PdSn4 (Ccce), -1% uniaxial strain along [001] / DFT-PBE / volume 25.5 Å³/atom; vs lab value: unstrained PdSn4 (Ccce): volume = 23.55 Å³/atom (diffraction)
K5 Na1 S3 (#189) / vdW-DF2 (remark: without LO-TO splitting) / highest zone-center phonon frequency 297 cm-1